HSE06+D3 run on C2Cl2FNS (space group P212121), +2.4% biaxial strain in the (001) plane finished: calculated band gap = 5.2 eV
DD-RSH-CAM run on rhombohedral Y₆WO₁₂ (space group R-3, rhombohedral), pressure: 4 GPa finished: calculated band gap = 5.5 eV
HSE06 hybrid DFT run on K2NiF4-type Sr₂VO₄, -0.75% isotropic strain within the (001) plane finished: calculated band gap = 0.0 eV; vs lab value: Sr2VO4 (I4/mmm): band gap = 0.2 eV (film, optical conductivity)
HSE06+D3 run on triclinic C₄H₁₆B₅NO₁₁ (space group P1, triclinic), +1.5% isotropic strain within the (001) plane finished: calculated band gap = 7.2 eV
N12-SX run on Ti4NbGa3 (space group I4/mmm) finished: calculated band gap = 0.0 eV
PBEsol+DMFT run on tetragonal SrMnZnAs (space group P4/nmm, tetragonal), lattice fixed to that of SrMnZnP finished: calculated band gap = 0.0 eV
DFT-LDA run on NbV4Co5 (space group P4/mmm), on the lattice of NbV4Rh5 finished: calculated band gap = 0.0 eV
MS-B86bl run on orthorhombic Nb₅Ir (space group Cmmm, orthorhombic), pressure: 4 GPa finished: calculated band gap = 0.0 eV
HSE06 hybrid DFT run on Li2CdSnS4 (space group I-42m) finished: calculated band gap = 3.1 eV; vs lab value: Li2CdSnS4 (orthorhombic, Pmn21): band gap = 3.26 eV
HSE06+D3(BJ) run on monoclinic SnPt₂Se₆ (space group C2/m, monoclinic) finished: calculated band gap = 1.0 eV
DFT-LDA run on Ag2AlGaSe4 (space group I-4) finished: calculated band gap = 0.6 eV
HSE06 hybrid DFT run on W3Co2Al3 (space group P-62m), +1.2% biaxial strain in the (11-20) plane finished: calculated band gap = 0.0 eV
PBEsol+DMFT run on cubic TiNbF₆ (space group Fm-3m, cubic) finished: calculated band gap = 1.0 eV
PBEsol+DMFT run on tetragonal TaMo₂B₂ (space group P4/mbm, tetragonal), +2.4% isotropic strain within the (001) plane finished: calculated band gap = 0.0 eV
HSE06 hybrid DFT run on Hf5Mn4Cu (space group P4/mmm), -1.2% uniaxial strain along [110] finished: calculated band gap = 0.0 eV
GW (G0W0@r²SCAN) run on monoclinic C₁₀H₈N₂S₂ (space group P2₁/c, monoclinic), pressure: 3 GPa finished: calculated band gap = 4.3 eV